Simulation summary

## Pt(111) on NaTaO3(120) (orthorhombic perovskite structure)
r2SCAN+rVV10 results
spacing: 1.87 Å

## P-3m1 Sb2Te(0001) on F-43m SiGe(110)
r2SCAN+rVV10 results
remark: this method failed a lab check: work of separation
work of separation: 1.01 J/m²

## vertical SnSb2Te4/MoTe2 heterostructure of monolayers
HSE06 with r2SCAN's spin-orbit shift results
calculated lower sheet's gap: 1.37 eV
calculated upper sheet's gap: 0.585 eV

## cubic InP(110)/orthorhombic ScAlN2(110) [wurtzite (10-10)], fit 2
r2SCAN+rVV10 with HSE06 band edges results
valence offset (film less substrate): 1.21 eV
conduction offset (film less substrate): -1.62 eV

## hexagonal Ti2GaC(10-10) on top of tetragonal AgInSe2(101)
r2SCAN+rVV10 with HSE06 band edges results
remark: this method failed a lab check: a barrier's change between two metals on one substrate
electron barrier: -0.172 eV
hole barrier: 1.05 eV

## cubic ZnS(110)/M'-GdTaO4(010)
r2SCAN+rVV10 with HSE06 band edges results
remark: 4f levels left out
valence offset (film less substrate): 2.36 eV
conduction offset (film less substrate): 0.158 eV

## fcc Co(111) on top of hexagonal WC(11-20)
r2SCAN+rVV10 results
work of separation: 4.51 J/m²
shortest distance across: 1.91 Å
contact potential: 0.365 eV

## orthorhombic Nb2B3(111) on top of hexagonal Pt2B(0001)
r2SCAN+rVV10 results
work of separation: 3.66 J/m²
shortest distance across: 2.10 Å
contact potential: -1.12 eV

## monoclinic Y2GeO5(20-1)/X1-La2SiO5(010)
r2SCAN+rVV10 with HSE06 band edges results
valence offset (film less substrate): -0.251 eV
conduction offset (film less substrate): -0.631 eV

## Rb2Se2O7 (C2/c, #15)
G₀W₀@r2SCAN (with r2SCAN's spin-orbit coupling added) results
calculated least direct gap by G0W0 with spin-orbit coupling: 7.16 eV
calculated excess of the least direct gap over the band gap by G0W0 with spin-orbit coupling: 0.05 eV

## rhombohedral Bi2Te2S(0001)/hexagonal InN(0001)A
r2SCAN+rVV10 with HSE06 band edges results
valence offset (film less substrate): 0.942 eV
conduction offset (film less substrate): 0.491 eV

## rhombohedral Sb(0001) on top of hexagonal Ta4AlC3(0001)
r2SCAN+rVV10 results
work of separation: 1.89 J/m²
shortest distance across: 2.73 Å
contact potential: -0.830 eV

## Pmmn RuB2(001) on R3m MoS2(0001)
r2SCAN+rVV10 results
shortest distance across: 2.34 Å
interface dipole: -1.06 eV

## fcc Ag(111) on top of hexagonal CaP(10-10)
r2SCAN+rVV10 results
shortest distance across: 2.66 Å
interface dipole: 1.90 eV

## WC-type NbN (P-6m2)
r²SCAN results
shear modulus: 226 GPa
Young's modulus: 553 GPa
observed: NbN (hexagonal epsilon, P63/mmc): shear modulus 201 GPa (ceramic, 300 K, ultrasonic measurements); NbN (ε, hexagonal, P63/mmc): Young's modulus 480 GPa

## Sc2TeS (R3m, #160)
r²SCAN results
formation energy: -1.7 eV/atom

## tetragonal LaOF(101) on top of tetragonal Li2CN2(101)
r2SCAN+rVV10 results
work of separation: 0.719 J/m²
shortest distance across: 1.85 Å
interface dipole: 0.147 eV

## I4/mmm Na2HgO2(001) on Fm-3m PbF2(110), fit 2
r2SCAN+rVV10 results
work of separation: 0.470 J/m²
shortest distance across: 2.37 Å
interface dipole: -1.07 eV

## Nb3Lu on amorphous ZrO2
r²SCAN results
remark: a learned potential made the glass
work function of the parted electrode: 3.26 eV
unrelaxed work of separation: 4.09 J/m²

## F-43m BeS(111)B on P-3m1 La2O3(0001), fit 2
r2SCAN+rVV10 results
work of separation: 1.40 J/m²
shortest distance across: 1.48 Å
interface dipole: 1.15 eV

## vertical WTeSe/MoxW1−xSe2 (x = 0.75) heterostructure of monolayers
r2SCAN+rVV10 with HSE06 band edges results
electron barrier from the lower sheet into the upper: -0.148 eV

## Cu(111) coating on Y2Si2O7(110)
r2SCAN+rVV10 results
remark: this method failed a lab check: a work of adhesion's change between two substrates
work of separation: 0.870 J/m²
work of adhesion (at most twice the metal's surface energy): 0.866 J/m²
contact angle: 122 degrees

## hexagonal VB2(10-11) on top of rhombohedral CaPdF6(01-12)
r2SCAN+rVV10 results
remark: this method failed a lab check: work of separation
work of separation: 2.31 J/m²

## bcc V(111) on top of cubic Rb2SnCl6(111)
r2SCAN+rVV10 results
shortest distance across: 2.47 Å
interface dipole: 0.0839 eV